At the DFT-HSE06 level, CsNa2BN2 in I4/mmm shows a calculated Eg (direct) of 3.625 eV.
At the DFT-HSE06 level, barium nickelate in P63mc shows a calculated Eg (direct) of 3.282 eV.
According to TASK, InGaBAlP4 in Pm (uniaxial ε_[001] = -3.6%, ε⊥ = 0) has a calculated Eg (direct) of 1.154 eV.
At the DFT-HSE06 level, NaIrS2 in P-3m1 shows a calculated Eg (direct) of 2.385 eV.
According to DFT-HSE06, Rb2CuAuC4 in Pmmm has a calculated Eg (direct) of 3.071 eV.
At the evGW@r2SCAN level, ordered Mg0.75Zn0.25O in Cmmm (+2% equibiaxial strain in (001), other strain components zero) shows a calculated Eg (direct) of 6.589 eV.
According to DFT-r2SCAN, ordered In0.5Al0.5Sb in P-4m2 ((001) in-plane biaxial strain of -0.8%) has a calculated Eg (direct) of 0.917 eV.
According to CAM-B3LYP, LuHBr2 in P63/mmc has a calculated Eg (direct) of 7.653 eV.
At the GW (G₀W₀@r2SCAN) level, HfSn2GeO8 in Cmm2 shows a calculated Eg (direct) of 3.946 eV.
At the DSH level, TiGeO4 in Cmmm (uniaxial ε_[001] = +1.5%, ε⊥ = 0) shows a calculated Eg (direct) of 3.648 eV.
According to DFT-r2SCAN, NaLi4NBr2 in R-3m has a calculated Eg (direct) of 2.055 eV.
According to DFT-r2SCAN, LaAlTe2 in Pm (-3.6% uniaxial strain parallel to [001]) has a calculated Eg (direct) of 0.679 eV.
According to DFT-HSE06, YInO3 in Pnma (at 1.5 GPa) has a calculated Eg (direct) of 4.371 eV.
According to HISS+SOC, AgIn3Sb2Te2 in P-4m2 ((001) in-plane biaxial strain of +1%) has a calculated Eg (direct) of 0.501 eV, an E_strained − E_unstrained of 1.238 meV/atom and an average in-plane normal stress (+ tensile, − compressive) of 0.583 GPa.
According to vdW-DF-C09, AlSbO3 in R3m has a calculated Eg (direct) of 2.581 eV.
According to rSCAN, ScNaTe2 in P-421m (at the lattice parameters of ScAgTe2) has a calculated Eg (direct) of 0.841 eV.
At the r2SCAN+D3(BJ) level, CaNa2S2 in P-3m1 shows a calculated Eg (direct) of 3.751 eV.
At the r2SCANh level, KCdP in P4/nmm shows a calculated Eg (direct) of 1.505 eV.
Measurements on Mg0.5Zn0.5O (alloy, P63mc) find a band gap of 4.5 eV (film). According to mBJ, ordered Mg0.5Zn0.5O in I41/amd (-2.4% uniaxial strain parallel to [001]) has a calculated Eg (direct) of 5.373 eV.
According to DFT-HSE06, Ga7As6N in I-4m2 has a calculated Eg (direct) of 0.924 eV.
At the rev-vdW-DF2 level, scheelite strontium tungstate in I41/a shows a calculated Eg (direct) of 4.499 eV.
According to DFT-HSE06, RbKNaBi in F-43m has a calculated Eg (direct) of 0.547 eV and a reciprocal of the direction-averaged inverse hole effective mass of 0.179 m0.
At the GW (G₀W₀@r2SCAN) level, Mg5AsP7 in Cm shows a calculated Eg (direct) of 1.373 eV.
At the DFT-PBEsol level, Mg3Se2Te in Imm2 shows a calculated Eg (direct) of 2.021 eV.
When unstrained As2Te3 (monoclinic, C2/m) is measured, the band gap is 1.0 eV (0 K). At the HSE06+D3(BJ) level, β-arsenic telluride in R-3m (+1.6% equibiaxial strain in (0001), other strain components zero) shows a calculated Eg (direct) of 0.273 eV, an E_strained − E_unstrained of 5.659 meV/atom and an average in-plane normal stress (+ tensile, − compressive) of 2.101 GPa.
As measured, Ca2SnO4 (Pbam) has a band gap of 5.05 eV. At the M06-SX level, Ca2SnO4 in I4/mmm shows a calculated Eg (direct) of 5.462 eV.
When La2O3 (C-form, Ia-3) is measured, the optical gap is 5.6 eV (film, onset of strong absorption, UV absorption edge). At the DFT-HSE06 level, hexagonal lanthanum oxide in P-3m1 (+0.75% uniaxial strain parallel to [1-100]) shows a calculated Eg (direct) of 5.406 eV, an E_strained − E_unstrained of 0.237 meV/atom and a uniaxial stress σ (positive in tension) of 0.586 GPa.
According to DD-RSH-CAM, CsMgBeCl5 in P1 has a calculated Eg (direct) of 9.155 eV.
According to DFT-PBEsol, BeCdSe2 in Cm has a calculated Eg (direct) of 1.482 eV.
As measured, unstrained WSe2 (2H, P63/mmc) has a smallest direct gap of 1.78 eV (single crystal, 117 K, A exciton series limit, n = 2 to 5, thickness above 200 nm, exciton absorption series). According to DFT-HSE06, tungsten diselenide in R3m (at the lattice parameters of WS2) has a calculated Eg (direct) of 2.204 eV.
According to DFT-HSE06, Ba2CdBi2 in Cmc21 has a calculated Eg (direct) of 0.442 eV and a reciprocal of the direction-averaged inverse hole effective mass of 0.157 m0.
At the r2SCANh+SOC level, Be2Zn5S5Te2 in R3m shows a calculated Eg (direct) of 1.056 eV.